Computed values

Q: What does DFT-HSE06 give for PbThO4 [I41/a]?
A: The calculated band gap is 3.02 eV.

Q: What does PBE+D3 give for POI3 [Pnma]?
A: The density is 4.21 g/cm³.

Q: What does DFT-r2SCAN give for LiMnInS3 [R3m]?
A: The volume is 19.7 Å³ per atom.

Q: What does r2SCAN+U give for FeP2O4F4 [C2]?
A: The largest atomic moment is 3.37 μB, the magnetisation is 0.00 T and the lead of parallel spins over the best other order is -2 meV per magnetic atom.

Q: What does DFT-r2SCAN give for Ti2RuH2 [I4/mmm]?
A: The shear modulus is 93 GPa and the Young's modulus is 239 GPa.

In experiments on RbF (Fm-3m), the band gap is 10.3 eV.
Q: What does DFT-HSE06 give for RbF [I41md]?
A: The calculated least direct gap is 7.71 eV.

Q: What does DFT-r2SCAN give for CsBa2CaF7 [P4/mbm]?
A: The formation energy is -3.87 eV per atom.

Task: estimate the DD-r2SCANH with spin-orbit coupling result for Sr3Be2O5 [P21/c].
Answer: excess of the least direct gap over the band gap by DD-r2SCANH 0.08 eV

Q: What does DFT-r2SCAN give for Cs2KSbBr6 [Fm-3m]?
A: The electronic permittivity by r2SCAN is 3.16.

Q: What does r2SCAN+U give for Li4Ti2V3O9 [C2/m] (remark: the magnetic order is undecided)?
A: The largest atomic moment is 2.04 μB, the magnetisation is 0.00 T and the lead of parallel spins over the best other order is -277 meV per magnetic atom.

As measured, K2CuF4 (I4/mmm) has a volume of 15.64 Å³/atom (diffraction).
Q: What does DFT-r2SCAN give for K2CuF4 [P2_1/c]?
A: The volume is 16.1 Å³ per atom.

Q: What does r2SCAN+D4 give for Si4H11Cl3 [P1]?
A: The volume is 15.8 Å³ per atom.